PBE+D3(BJ) predicts that an ultrathin sheet of GaInAl₂TeSe₃ (Cm) (1-layer-thick film) (remark: doubtful) has an ionization energy of 5.76 eV.
PET-MAD-S 1.6 (machine-learned potential) gives B20 BeAu(001) (7.0 Å slab) a surface energy of 1.21 J/m2.
PET-MAD-S 1.6 (machine-learned potential) predicts that the v(N)× defect (next to 4 Hf, 1 Ti and 1 Zr) in TiZrHfN₃ (I4mm) (30-atom host supercell, chemical potentials taken from the elemental phases) has a formation energy of 3.38 eV.
DFT-r2SCAN predicts that PbScY(100) (I4/mmm) (9.0 Å slab) has a surface energy of 1.25 J/m2.
DFT (LDA) gives the In(S)× defect (site 1 of 2) in In₄TeSeS₂ (P3m1) (32 atoms per supercell) (remark: doubtful) a net spin moment of the cell of 0.327 μB and a largest spin moment on one atom of 0.087 μB.
DFT-PBEsol predicts that Al₄AsP₃O₁₆ (I4̄) has a mean electron effective mass of 0.89 m_e.
PW91 predicts that an ultrathin sheet of MoSeTe (P3m1) (2-layer slab) (remark: doubtful) has an ionization energy of 5.40 eV.
HSE03 gives GeSc₂Se₂Te₂(100) (Imm2) (5.7 Å slab) a computed smallest direct gap of 1.647 eV.
As measured, Ni2SiO4 (Pnma) has an ordered moment of 2.03 μB (for Ni, 2 K, neutron powder diffraction). WC gives Ni₂SiO₄ spinel a largest spin moment on one atom of 1.557 μB.
DFT-PBEsol predicts that hexagonal close-packed Ni(0001) (4.1 Å slab) has a net magnetic moment of 0.66 μB/atom.
HSE06@PBE gives AlGaPSb(112̄0) (R3m) (8.3 Å slab) an electron affinity of 3.79 eV.
DFT-PBEsol predicts that MoWN₂(100) (Imm2) (7.1 Å slab) has a surface energy of 2.26 J/m2.
RPBE gives Ni₂Ti₂SiGe (Pmn2₁) (remark: doubtful: it includes the strain energy of another functional's geometry) a formation energy of -0.73 eV/atom.
PET-OMAD-S (machine-learned potential) predicts that the v(Cd)× defect in CdAg₃ (P6₃/mmc) (Ag-rich limit, 24-atom supercell) has a formation energy of 1.11 eV.
DFT (LDA) predicts that a (0001) film of Rh (about 11 Å thick, with Pd for the outermost Rh) has a work function of 5.33 eV.
r2SCAN+rVV10 predicts that the Bi(Te) defect in MoWS₃Te (P3m1) (site fraction 1/4) (remark: doubtful: it includes the strain energy of another functional's geometry) has a substitution energy of 1.29 eV.
PBE+D3 predicts that the Zn(In) defect in InP (I4̄m2) (+2% (001) epitaxial strain, dopant fraction 1/16) (remark: doubtful: it includes the strain energy of another functional's geometry) has a substitution energy of 0.40 eV.
r2SCAN+D3(BJ) gives fluorite-type LuH₂(111) (5.8 Å slab) a density of states within about 0.2 eV of the Fermi level of 0.215 states/eV per atom.
DFT-r2SCAN predicts that TiTa2Al9 (C2/m) has a density of 5.780 g/cm³, a mean distance to the nearest neighbour of 2.698 Å, a lattice constant a of 13.79 Å, a lattice constant b of 5.413 Å, a lattice constant c of 5.052 Å and a β of the conventional cell of 95.87 °.
MACE-MPA-0 (machine-learned potential) predicts that the v(Hg)× defect in CsCl-type HgMn (Mn-rich limit, 32-atom supercell) has a formation energy of 1.53 eV.
DFT-PBEsol predicts that the (11-20) surface of In3NPAs (P3m1) (8.0 Å film) has a mean distance to the nearest neighbour of 2.338 Å, a distance between the film's outermost nuclei of 7.051 Å and a shortest distance between two atoms of 2.080 Å.
DFT (LDA) predicts that SnTiSr₂O₆ (Fm3̄m) has a static dielectric constant of 45.8.
DFT-r2SCAN predicts that Sn₂Rh₃La₃Sb (Amm2) has a density of states within about 0.4 eV of the Fermi level of 0.435 states/eV per atom.
DFT-PBE predicts that Ag₃O₄(010) (P2₁/c) (9.3 Å slab) has a surface energy of 0.91 J/m2.
WC predicts that SnMg₂Ge₅O₈ (Pm) has a volume of 13.7 Å³/atom.
DFT (LDA) predicts that the Ge(Al) defect (site 1 of 2) in Al₃Sc (P4/mmm) (8.33% Ge doping, -1.5% biaxial strain in the (001) plane) has a density of states within about 0.4 eV of the Fermi level of 0.328 states/eV per atom.
DFT-r2SCAN gives the Cu(Li) defect in Ag₃Li (P6₃/mmc) (doped with 25% copper) a lattice constant a of 5.706 Å, a lattice constant c of 4.655 Å, a mean distance from the doped site to its 12 nearest neighbours of 2.836 Å and a change in volume per atom of -1.079 %.
DFT-PBE predicts that Sn₃Zn₄GeO₁₂ (Cm) has a volume of 16.5 Å³/atom.
PW91 predicts that PbSiC₂(112̄0) (P3m1) (6.8 Å slab) has a surface energy of 1.08 J/m2.
Experiment gives SrSi2 (I41/amd) a formation enthalpy of -0.4177 eV/atom (298 K, Knudsen effusion mass spectrometry and weight loss). DFT-PBE predicts that cubic SrSi₂ (remark: doubtful: it includes the strain energy of another functional's geometry) has a formation energy of -0.43 eV/atom.
DFT-PBE predicts that NiCoGeSi (Pmn2₁) (remark: doubtful: it includes the strain energy of another functional's geometry) has a formation energy of -0.32 eV/atom.
As measured, Cu (Fm-3m) has a volume of 11.81 Å³/atom (diffraction). DFT-PBE gives Cu (Fm-3m) a volume of 11.9 Å³/atom.